PbGe2 (P-6m2) by RPBE => computed energy gap 0.0 eV
Hf2Au (I4/mmm) by optB88-vdW => average volume per atom 20 A^3/atom [experiment: volume = 20.19 Å³/atom (diffraction)]
WMo3Se8 (Pmm2) by DFT (LDA) (remark: doubtful: it includes the strain energy of another functional's geometry) => E_f -0.7 eV atom⁻¹
Pb2TiSnO6 (Pmm2), (100) plane strained biaxially by +1.5% by DFT (PBE) => average volume per atom 14 A^3/atom
K2CuSb (Cmcm), +2% biaxial strain in the (001) plane, other dimensions held by DFT (PBEsol) => hole effective mass (harmonic mean over directions) 1.271 m₀
W2MoReTe8 (Pm), (001) plane strained biaxially by +1.6% by PBE+D3(BJ) => a-axis length 6.382 Å, unit-cell parameter b 3.506 Å, c 13.35 Å, theoretical density 9.321 g/cm³, mean nearest-neighbour distance 2.723 Å, minimum distance from W to its nearest neighbors 2.674 Å
AlSc2N3 (P-3m1) by DFT (PBEsol) => hole effective mass (harmonic mean over directions) 0.442 m₀
MgZn3O4 (Amm2), -1.2% uniaxial strain along [010] by rigid-ion Morse (force field) => E_strained − E_unstrained 0.521 meV/atom, σ (uniaxial, tension positive) -1.208 GPa
Sc2VS4Cl2 (I4/mmm) by PET-OMat-S (machine-learned potential) => E_f -1.4 eV atom⁻¹
Ti2CN (P4/mmm) by DFT (PBE) => average volume per atom 10 A^3/atom
GeZrN2 (P-6m2) by PW91 => average volume per atom 13 A^3/atom
niobium metal (Nb), (001) plane strained biaxially by -1.5% by r2SCAN+SOC => average volume per atom 18 A^3/atom [experiment: unstrained Nb (Im-3m): volume = 18.56 Å³/atom (diffraction)]
TiSiC2 (P3m1) by DFT (LDA) => electron effective mass 0.24 m₀
B2 cobalt aluminide (Pm-3m) by DFT (PBE) => electronic density of states near the Fermi level (within about 0.2 eV) 0.440 states/eV per atom, mean carrier speed at the Fermi energy 3.130 10⁵ m/s, E − E(Pmm2) -315.6 meV/atom
half-Heusler MgCuSb, (001) plane strained biaxially by -1.5% by DFT (PBEsol) => lowest zone-centre optic mode frequency (negative when imaginary) 166.3 cm-1
W3O5Se4 (Amm2), at 1.5 GPa by DFT (LDA) => average volume per atom 20 A^3/atom
niobium dicarbide (NbC2) (P6/mmm) by DFT (r2SCAN) => electronic density of states near the Fermi level (within about 0.2 eV) 0.439 states/eV per atom, mean carrier speed at the Fermi energy 8.160 10⁵ m/s
SrPbAl4Te8 (P422) by DFT (PBE) => average volume per atom 34 A^3/atom
Bi2FeAlO6 (R3), [1-100] axis strained uniaxially by +1.2% by DFT (PBE) (remark: not the ground state) => maximum site-projected spin moment 3.929 μB, E_strained − E_unstrained 0.419 meV/atom, σ (uniaxial, tension positive) 1.009 GPa
GaTaTe4 (P2/m), constrained to the GaVTe4 lattice by PBE+D3(BJ) => electronic density of states near the Fermi level (within about 0.4 eV) 0.448 states/eV per atom
Ga3PSb2 (Imm2), constrained to the Ga3PAs2 lattice by HSEsol => computed lowest direct bandgap 1.110 eV
CdMnSe2 (Cm), [001] axis strained uniaxially by +1.5% by DFT (PBEsol) (remark: doubtful) => hole effective mass (harmonic mean over directions) 0.654 m₀
Ta3Si4As2 (C222) by PET-OMat-S (machine-learned potential) => arithmetic mean of the Voigt and Reuss shear moduli 97.20 GPa, E_Hill 243.1 GPa
HfTi3O8 (P2/m) by GFN1-xTB (tight binding) => average volume per atom 10 A^3/atom
Ir2NiSi6 (I4/mmm) by PET-OMat-S (machine-learned potential) => E_f -0.5 eV atom⁻¹
Cu2HgSiSe4 (I-4), external pressure of 4 GPa by PBE+D3 => computed energy gap 0.4 eV
Mn2HgS3 (Imm2), no spin by DFT (r2SCAN) (remark: doubtful: it includes the strain energy of another functional's geometry) => energy difference ΔE with respect to the ferromagnetically initialised state 2053 meV per Mn atom
NbWS2Se2 (P-6m2), (0001) plane strained biaxially by +2% by r2SCAN+rVV10 => electronic density of states near the Fermi level (within about 0.2 eV) 0.500 states/eV per atom
Sr2Ag5Cd5 (P-6m2) by SevenNet-l3i5 (machine-learned potential) => bulk modulus B0 51 GPa
Fe2O3 (R-3c), -3% biaxial strain in the (0001) plane by DFT (PBEsol) (remark: doubtful) => E_strained − E_unstrained 16.34 meV/atom
HfSi4C5 (I-4) by DFT (PBE) => hole effective mass (harmonic mean over directions) 1.270 m₀
calcium titanium oxide (CaTiO3) (Pm-3m), constrained to the CaZrO3 lattice by DFT (r2SCAN) (remark: doubtful) => hole effective mass (harmonic mean over directions) 1.338 m₀